Computed values

1. orthorhombic Na$_2$SeO$_4$ (sodium selenate) (space group Fddd, orthorhombic), neutral point defect $\mathrm{Na_{Se}}$, 28 atoms per supercell, pure elements as reference: PBEsol (remark: doubtful) formation energy 10.32 eV
2. monoclinic Pd$_4$GeSi$_3$ (space group Pm, monoclinic): PET-OMat-S (machine-learned potential) volume 15.5 Å³ per atom
3. monoclinic Bi$_2$Sb$_2$S$_3$Te$_2$Se (space group Cm, monoclinic): HSE06@PBE theoretical band gap 0.68 eV
4. hexagonal Pt$_2$Si$_3$ (space group P6$_3$/mmc, hexagonal): PBE (remark: doubtful: it includes the strain energy of another functional's geometry) formation energy -0.54 eV per atom
5. trigonal In$_3$P$_2$Sb (space group P3m1, trigonal), neutral point defect $\mathrm{V_{In}}$ (next to 3 P and 1 Sb), biaxially strained by +2% in the (0001) plane ({111} in cubic notation), cell of 24 atoms, elemental reference states: PBE+D4 (remark: doubtful: it includes the strain energy of another functional's geometry) formation energy 2.13 eV
6. cubic Mn$_6$FeCu (space group Pm-3, cubic), point defect $\mathrm{Hf_{Mn}}$, Hf doping level: 16.7%: PW91 density of states within about 0.4 eV of the Fermi level 1.318 states/eV per atom, spin polarisation near the Fermi level 5.04 %, net spin moment of the cell 4.385 μB, largest spin moment on one atom 1.473 μB
7. Hg2SeTe (space group R3m): HSEsol theoretical band gap 0.00 eV
8. CoNiSi2 (space group P21): PBEsol volume 10.8 Å³ per atom
9. orthorhombic Hf$_2$CSi (100) surface (space group Imm2, orthorhombic), d$_{slab}$ = 4.6 Å: r2SCAN surface energy 1.88 J/m²
10. Ga3AlN4 (space group Pm), neutral N vacancy (site 3 of 4), 32-atom cell, from the pure elements: PBEsol formation energy 4.42 eV
11. orthorhombic Li$_2$SeO$_4$ (lithium selenate) (space group Cmcm, orthorhombic): r2SCAN electron effective mass 0.72 electron masses
12. cubic FeNi (space group Pm-3m, cubic): PBEsol density of states within about 0.4 eV of the Fermi level 1.502 states/eV per atom, spin polarisation near the Fermi level -77.86 %, largest spin moment on one atom 2.701 μB; vs measured: FeNi (alloy, Fm-3m): ordered moment 2.6 μB (for Fe, neutron diffuse scattering)
13. trigonal InGa$_4$AlP$_6$ (space group P3m1, trigonal), point defect $\mathrm{Ti_{Ga}}$ (site 1 of 4), substituted fraction x = 1/12: LDA net spin moment of the cell 0.997 μB, largest spin moment on one atom 0.568 μB
14. tetragonal LaNi$_2$SiGe (110) surface (space group I4mm, tetragonal), d$_{slab}$ = 8.2 Å: LDA (remark: doubtful: it includes the strain energy of another functional's geometry) surface energy 1.58 J/m²
15. t-zirconium dioxide, point defect $\mathrm{N_{O}}$, substituted fraction x = 1/16: MACE-MPA-0 (machine-learned potential) substitution energy 4.94 eV
16. rhombohedral Pb$_4$SnSe$_4$Te (11-20) surface (space group R3m, rhombohedral), d$_{slab}$ = 6.5 Å: PW91 ionization energy 4.46 eV
17. thortveitite-type magnesium pyroarsenate (110) surface, d$_{slab}$ = 15.3 Å: r2SCAN+rVV10 electron affinity 3.89 eV
18. tetragonal CuCd$_2$GaS$_4$ (space group I-42m, tetragonal), point defect $\mathrm{Mg_{Cu}}$, substituted fraction x = 1/5: r2SCAN+SOC (remark: doubtful: it includes the strain energy of another functional's geometry) substitution energy -0.97 eV
19. monoclinic CaH$_4$CdO$_4$ (space group P2/m, monoclinic), two-dimensional crystal, 1L nanosheet: HSE06@PBE ionization energy 5.90 eV
20. rocksalt nickel hydride (001) surface, d$_{slab}$ = 9.3 Å: PBEsol (remark: doubtful: it includes the strain energy of another functional's geometry) surface energy 1.64 J/m²
21. rhombohedral MgZn$_4$O$_5$ (space group R3m, rhombohedral): SevenNet-0+D3(BJ) (machine-learned potential) bulk modulus 133 GPa
22. anti-CdI2-type tantalum hemicarbide, neutral point defect $\mathrm{V_{C}}$, 27-atom simulation cell: PBE density of states within about 0.4 eV of the Fermi level 0.393 states/eV per atom
23. orthorhombic Mn$_3$Fe$_3$Ge$_2$ (space group Amm2, orthorhombic), point defect $\mathrm{Co_{Mn}}$ (site 1 of 2), Co doping level: 8.33%: PBE lattice constant a 4.163 Å, lattice constant b 5.152 Å, lattice constant c 8.929 Å, mean distance from the doped site to its 12 nearest neighbours 2.560 Å, change in volume per atom 0.046 %
24. tetragonal ZnSiBi$_2$ (space group I-42d, tetragonal): r2SCAN volume 30.6 Å³ per atom
25. WMoN2 (space group P3m1), neutral Mo vacancy, 36-atom cell: PBEsol density of states within about 0.4 eV of the Fermi level 0.540 states/eV per atom
26. monoclinic MoSeTe (space group Pm, monoclinic): PBE+D3(BJ) hole mass (harmonic mean over directions) 1.306 m_e, shear modulus (Hill average) 35.10 GPa, Young's modulus (Hill average) 85.02 GPa, Poisson's ratio (Hill average) 0.211
27. orthorhombic Si$_3$Ge$_2$Sn (100) surface (space group Imm2, orthorhombic), hydrogen-terminated film, 4.1 Å thick: HSE06 theoretical smallest direct gap 2.302 eV
28. orthorhombic W$_2$Mo (110) surface (space group Cmme, orthorhombic), d$_{slab}$ = 6.4 Å: LDA work function 4.60 eV
29. orthorhombic Lu$_2$Se$_3$ (lutetium(III) selenide) (space group Immm, orthorhombic), (010) slab, d$_{slab}$ = 8.3 Å: PBEsol electron affinity 4.04 eV
30. trigonal Mg$_2$Zn$_4$Se$_3$Te$_3$ (space group P3m1, trigonal), neutral point defect $\mathrm{V_{Mg}}$ (next to 3 Se and 1 Te), 36-atom simulation cell: PBEsol mean outward shift of the defect site's first shell of neighbours -0.195 Å, largest shift of a host atom 0.272 Å
31. Nb5Si3 (space group P63/mcm), neutral H interstitial, 32-atom cell: PBE density of states within about 0.4 eV of the Fermi level 0.655 states/eV per atom
32. Al (aluminum): MEAM (force field) volume 16.5 Å³ per atom; vs measured: volume 16.41 Å³/atom (diffraction)